Calculated properties

Formula, Symmetry, System, Method, Remark, Result, experiment
rock-salt ZnO, Fm-3m, -, GGA-PBEsol, -, volume 9.8 A^3/atom, ZnO (P63mc): volume 11.80 Å³/atom (diffraction)
MnPt2CoB2, Cm, -, GGA-PBEsol, -, volume 10.6 A^3/atom, -
Ga2AlBN4, Pm, -, GGA-PBE, -, electron effective mass m* 0.36 mₑ, -
MnRuIrSn7, Fmm2, -, GGA-PBE, -, volume 21.4 A^3/atom, -
NaAgCl2, P-3m1, "-2.25% biaxial strain parallel to (0001), zero out-of-plane strain", HSE06@PBE, -, calculated bandgap energy 3.15 eV, -
Eu2OsGa6Al2, P4/mmm, -, PBE+U, -, volume 20.2 A^3/atom, -
CoRuSn4, P4/mmm, -, MACE-MPA-0 (machine-learned potential), without LO-TO splitting, ω_max(Γ) 169 cm^-1, -
cubic PbVO3, Pm-3m, -, GGA-PBEsol, -, electronic density of states near the Fermi level (within about 0.2 eV) 0.355 states/eV per atom; spin polarisation of the electronic states near the Fermi level 16.42 %, -
Zn4S3Se, Pm, -, GGA-PBEsol, without LO-TO splitting, ω_max(Γ) 333 cm^-1, -
HfRu2NiSi4, Pm, -, LAK, doubtful: it includes the strain energy of another functional's geometry, formation energy per atom -0.37 eV/atom, -
GeWO5, I4mm, -, PET-OMat-S (machine-learned potential), -, volume 16.7 A^3/atom, -
CuAs2, Pnnm, -, GGA-PBEsol, doubtful: it includes the strain energy of another functional's geometry, formation energy per atom 0.08 eV/atom, -